Rb3CuC4 (No. 139) by DFT (r2SCAN) -> theoretical Eg 2.6 eV
NaBiS2 (No. 5) by HSE06+D3 -> theoretical Eg 1.3 eV [experimental value: NaBiS2 (alloy, Fm-3m): band gap = 1.4 eV (nanostructure, optical absorption)]
Co2As3S3 (R3) by hybrid DFT (HSE06) -> theoretical Eg 1.1 eV
La3ScO6 (No. 148) by DFT (r2SCAN) -> theoretical Eg 4.5 eV
CsMgH3 (R-3m) by hybrid DFT (HSE06) -> theoretical Eg 3.7 eV
K2LiYSb2 (No. 115) by DFT (r2SCAN) -> theoretical Eg 1.7 eV
BaCo5Sb3 (No. 63) by DFT (r2SCAN) -> theoretical Eg 0.0 eV
Tl2SiS3 (P-1) by DFT (PBE) -> theoretical Eg 2.3 eV [experimental value: band gap = 2.6 eV]